First-principles data

Crystal	Symmetry	Case	measured	Theory	Remark	Result
SrMgZn2Ge2	P-3m1	-	-	GGA-PBEsol	without LO-TO splitting	highest-frequency Γ mode without LO–TO splitting 224 cm-1
Li2InAsS4	I-42m	-	-	OFR2	-	calculated VBM–CBM gap 0.79 eV
SrZnO2 (strontium zinc oxide)	R-3m	-2% biaxial strain in the (10-10) plane	unstrained SrZnO2 (Pnma): volume = 13.90 Å³/atom (diffraction)	GGA-PBEsol	-	volume 18.1 Å^3/atom
orthorhombic barium disilicide	-	-1% uniaxial strain along [010]	unstrained BaSi2 (Pnma): band gap = 1.24 eV (diffuse reflectance)	HSE	-	calculated VBM–CBM gap 1.36 eV